* BiAgPd$_2$ [Pmma]: r2SCAN+rVV10 ρ$_{calc}$ 12.30 g/cc, atomisation energy per atom 3.80 eV/atom, electronic density of states at the Fermi level N(E$_F$) 0.40 per eV per atom
* K2NiF4-type barium orthostannate, neutral O monovacancy: r2SCAN total magnetic moment difference (cell with one vacancy minus perfect cell) 0.00 Bohr magnetons
* Pt$_3$Ni$_2$Sr (20$\bar{2}$1) surface [P6/mmm]: RPBE H adsorption energy (RPBE) -0.78 eV, S adsorption energy (RPBE) -2.04 eV, ΔE_H* − ΔE_S* (RPBE) 1.26 eV
* CNSOF$_5$ ($\bar{1}$21) surface [P$\bar{1}$]: r2SCAN+rVV10 surface formation energy 0.12 J/m²
* NaCd$_{11}$C$_{12}$N$_{24}$ [C2/m]: B3LYP ρ$_{calc}$ 4.36 g/cc, energy relative to competing phases 116 meV atom⁻¹
* CaSiTeO$_6$ [P312]: HSEsol mean atomic volume 11.6 Å^3/atom
* InAsSe [Pnma]: r2SCAN+rVV10 ρ$_{calc}$ 5.56 g/cc, energy relative to competing phases 41 meV atom⁻¹, atomisation energy per atom 3.22 eV/atom
* CsAlO$_2$ (cesium aluminate) [Fd$\bar{3}$m], (111)-oriented surface: r2SCAN+rVV10 (remark: from the mean of two faces 1.7 eV apart; about 0.6 eV less on a face of like energy) semilocal EA -0.90 eV, IE (semilocal DFT) 4.62 eV
* NaZnF$_3$ (sodium zinc fluoride) [Pnma]: DD-r2SCANH with spin-orbit coupling calculated band-gap energy 10.19 eV
* orthorhombic beryllium silicon nitride: r2SCAN mean atomic volume 8.3 Å^3/atom; vs measured: volume = 8.36 Å³/atom (diffraction)
* ordered Sr$_{0.5}$Ca$_{3.5}$Ta$_6$O$_{19}$ (11$\bar{2}$0) surface [R3]: r2SCAN surface formation energy 1.01 J/m²
* L12 Pd$_3$Co: r2SCAN ρ$_{calc}$ 11.01 g/cc, energy relative to competing phases 30 meV atom⁻¹, atomisation energy per atom 4.23 eV/atom
* Ca2V3O8 [C2/m]: r2SCAN+U OH adsorption free energy -0.12 eV, overpotential for the oxygen evolution reaction (OER) 1.69 V, reaction free energy of the OH* → O* step 0.61 eV, absolute difference between 1.6 eV and the free energy change of the OH-to-O step 0.99 eV
* Ir$_3$Co$_4$ [Immm]: r2SCAN G-modulus 113 GPa, modulus of elasticity in tension 290 GPa
* AgSbSe [Pnma], temperature: 300: r2SCAN direction-averaged phonon thermal conductivity of the isotopically pure crystal at 300 K from the Boltzmann transport equation with r2SCAN 0.82 W m-1 K-1, four-phonon scattering fraction for heat-carrying modes at 300 K from the Boltzmann transport equation with r2SCAN 33.9 %, r2SCAN BTE mean free path Λ$_{50}$ at 50% thermal conductivity accumulation at 300 K 12.0 nm
* FeSbS [P21/c]: r2SCAN bulk elastic modulus 128 GPa